Calculated properties

Pb2Fe2O5 (Fdd2)
functional: r2SCAN+U
largest atom-resolved magnetic moment: 3.74 Bohr magnetons
Js: 0.00 T
energy gain of the FM state over the most stable alternative spin configuration: -130 meV per magnetic atom

monoclinic Cs2TiS3 (C2/m)
functional: HSE
calculated lowest direct bandgap: 2.56 eV

tetragonal Mn2NiHg2 (I4/mmm)
functional: r²SCAN
cell volume per atom: 16.9 Å³ per atom

orthorhombic NaAcTcO4 (Aem2)
functional: r²SCAN
cell volume per atom: 13.9 Å³ per atom

orthorhombic CoMoCl5 (Cmme)
functional: r2SCAN+U+rVV10
largest atom-resolved magnetic moment: 2.58 Bohr magnetons
Js: 0.00 T
energy gain of the FM state over the most stable alternative spin configuration: -97 meV per magnetic atom

cubic Ti3Mo (Fm-3m)
functional: r²SCAN
crystal density: 6.01 g/cm³
E_hull (compound itself excluded from the hull): 57 meV atom⁻¹
cohesive energy: 4.93 eV/atom
density of states at the Fermi level: 1.28 per eV per atom

orthorhombic Pb3O2(TeO3) (Cmc2_1)
functional: GGA-PBE
crystal density: 7.19 g/cm³
cohesive energy: 4.09 eV/atom
experimental value: Pb3O2(TeO3) (cubic): density 6.48 g/cm³ (powder)

LaGa6 (P4/nbm)
functional: r²SCAN
total magnetic moment per atom: 0.00 μB/atom

tetragonal LaNbO4 (lanthanum orthoniobate) (I4_1/amd)
functional: r²SCAN
cell volume per atom: 16.5 Å³ per atom
experimental value: LaNbO4 (C2/c): volume 13.85 Å³/atom (diffraction)

monoclinic PdPS (palladium phosphide sulfide) (C2/c)
functional: HSEsol
total magnetic moment per atom: 0.00 μB/atom

tetragonal SmTlPb2 (P4/mmm)
functional: the Hubbard-I limit (on PBEsol, with multiplets scaled to measurement)
energy of the unoccupied 4f level above the Fermi level: 0.40 eV
Hubbard-I lanthanide valency: 3

triclinic RhNbO4 (P-1)
functional: HSE
calculated band gap: 1.63 eV

trigonal Rb3BiF6 (P-31c)
functional: HSE
calculated band gap: 6.29 eV

monoclinic RbAlSb2 (Cm)
functional: r2SCAN+rVV10
crystal density: 4.06 g/cm³
E_hull (compound itself excluded from the hull): 31 meV atom⁻¹
cohesive energy: 2.93 eV/atom

trigonal CaAl2Ge2 (P-3m1)
functional: r²SCAN
cell volume per atom: 21.5 Å³ per atom
experimental value: volume 21.68 Å³/atom (293 K, diffraction)

LiCo2AsP (P4/mmm)
functional: r²SCAN
remark: the magnetic order is undecided
largest atom-resolved magnetic moment: 0.16 Bohr magnetons
Js: 0.05 T
Fermi-level spin polarization magnitude: 28 %
energy gain of the FM state over the most stable alternative spin configuration: 2 meV per magnetic atom